DFT results

orthorhombic ZrSrO3 (space group Pnma) was studied in r2SCANh, where its static dielectric constant equals 33.7. Experimentally, it has a static permittivity of 30 (ceramic, at 11 GHz). Y2CrO6 (space group I-42m) was studied in DFT (r2SCAN), where its static dielectric constant equals 12.5. Within r2SCANh, Ta2O5 (space group Pmmn) is found to have a static dielectric constant of 35.4. Experiment gives Ta2O5 (phase not stated) a static permittivity of 25 (298 K, approximate). chalcopyrite AlCuSe2 (space group I-42d) was studied in B3LYP, where its static dielectric constant equals 8.6. Measurements on it find a static permittivity of 8.28 (in the basal plane, polarised infrared reflectivity). Within r2SCANh, TaGa3Ca3Si2O14 (space group P321) is found to have a static dielectric constant of 22.7. As measured, it has a static permittivity of 17.5 (in the basal plane, impedance). AlY3O6 (space group Cmc21) was studied in r2SCANh, where its static dielectric constant equals 12.8. CdAg2SiSe4 (space group I-42m) was studied in r2SCANh, where its static dielectric constant equals 9.6. Within HSE06+D3, chalcopyrite GaInP2 is found to have a static dielectric constant of 11.2. Within HSEsol, ZnErCsSe3 (space group Cmcm) is found to have a static dielectric constant of 10.6. Within r2SCANh, Ti6Sr2O11N2 (space group Cm) is found to have a static dielectric constant of 40.8. Within r2SCAN+U, with HSE06's ε∞, V4MgO10 (space group P-1) is found to have a static dielectric constant of 17.2. forsterite (Mg2SiO4) was studied in hybrid DFT (HSE06), where its static dielectric constant equals 7.1. Experiment gives it a static permittivity of 6.2 (forsterite, at 1 MHz). orthorhombic ZrCaO3 was studied in DFT (r2SCAN), where its static dielectric constant equals 37.6. In experiments on it, the static permittivity is 28 (perovskite, ceramic, approximate). Ag2SiO3 (space group P212121) was studied in DFT (r2SCAN), where its static dielectric constant equals 8.9. Within r2SCAN, with HSE06's ε∞, HfMnSr2O6 (space group I4/m) is found to have a static dielectric constant of 26.6. Al4GeO8 (space group C2/m) was studied in hybrid DFT (HSE06), where its static dielectric constant equals 8.3. Within r2SCAN+U, with HSE06's ε∞, AlFeNa2Si4O12 (space group C2) is found to have a static dielectric constant of 7.7. K4GeSe4 (space group P-43n) was studied in r2SCAN+rVV10, where its static dielectric constant equals 6.5. Gd2ZnTiO6 (space group P21/c) was studied in r2SCAN+U, with HSE06's ε∞, where its static dielectric constant equals 30.0. FeSb3P6O24 (space group R3) was studied in r2SCAN+U, with HSE06's ε∞, where its static dielectric constant equals 6.7. monoclinic MoGd2O6 was studied in r2SCAN, with HSE06's ε∞, where its static dielectric constant equals 17.9. Within r2SCAN+rVV10, with HSE06's ε∞, GdNa2KBr6 (space group R3) is found to have a static dielectric constant of 6.0. Within hybrid DFT (HSE06), Bi2Mo3O12 (space group P21/c) is found to have a static dielectric constant of 21.2. Experimentally, Bi2Mo3O12 (P21/c) has a static permittivity of 19 (ceramic, at microwave frequency). Within DFT (r2SCAN), CuKTe (space group P63/mmc) is found to have a static dielectric constant of 8.9.